Calculated properties

Formula  Space group  System  Method  Remark  Result  experiment
Al7As6Ga2P3  Cm, #8  -4.5% uniaxial strain along [100], other dimensions held  DFT (PBEsol)  -  calculated Eg 0.8 eV  -
L11 PdPt  R-3m, #166  -  DFT (PBE)  -  density of states within about 0.2 eV of the Fermi energy 1.951 states/eV per atom; mean Fermi speed 3.274 10⁵ m/s  -
MoReS2Se2  -  2D sheet  WC  -  density of states within about 0.2 eV of the Fermi energy 0.472 states/eV per atom  -
alpha-cristobalite GeO2  P4_12_12, #92  -  DFT (PBEsol)  without LO-TO splitting  highest phonon wavenumber at q = 0 (without LO–TO splitting) 908 1/cm  GeO2 (rutile-type, P42/mnm): highest zone-centre phonon 873 cm⁻¹ (300 K, micro-Raman spectroscopy)
Lu2O2Se  P-3m1, #164  on the lattice of Pr2O2Se  DFT (PBEsol)  doubtful  mean NN distance 2.403 angstrom  -
ilmenite-type AgBiO3  -  -2.4% biaxial strain in the (0001) plane  r2SCAN meta-GGA  -  calculated Eg 0.0 eV  unstrained AgBiO3 (R-3): optical gap 0.8 eV (diffuse reflectance)
CoFe2Ni  P4/mmm, #123  -  WC  -  density of states within about 0.2 eV of the Fermi energy 1.188 states/eV per atom; mean Fermi speed 2.448 10⁵ m/s; spin polarization near the Fermi level -74.99 %; highest spin moment of any atom 2.691 Bohr magnetons  -
Ag3Pd3Sn2  Pmm2, #25  -2.4% biaxial strain in the (100) plane  DFT (PBE)  -  density of states within about 0.2 eV of the Fermi energy 0.394 states/eV per atom  -
InN2Y  P4/nmm, #129  -  PET-OMAD-S (machine-learned potential)  -  cell volume per atom 13 Å3/atom  -
WPb2  P6222  +1% biaxial strain in the (0001) plane  PET-MAD-S 1.6 (machine-learned potential)  -  cell volume per atom 22 Å3/atom  -
B2 RuTi  Pm-3m, #221  +1.2% uniaxial strain along [110]  PET-OMat-S (machine-learned potential)  -  lowest Γ-point phonon frequency excluding acoustic modes (imaginary reported as negative) 206.5 1/cm  -
Pb2ZrHfO6  P4mm  -  PBEsol+U  -  harmonic mean of the directional hole effective masses 0.614 mₑ  -
HfO8Ti3  C2/m, #12  -2% biaxial strain in the (100) plane  PET-MAD-S 1.6 (machine-learned potential)  -  cell volume per atom 11 Å3/atom  -
CaF2  Pmc2_1, #26  -  r2SCAN meta-GGA  -  calculated smallest valence-to-conduction band gap at the same k-point 7.508 eV  CaF2 (Fm-3m): smallest direct gap 12.1 eV (far-UV reflectance)
SeTeZn2  P3m1, #156  -  r2SCAN meta-GGA  -  electron effective mass 0.12 mₑ  -
NTc  P6_3/mmc, #194  -  vdW-DF2  -  cell volume per atom 11 Å3/atom  -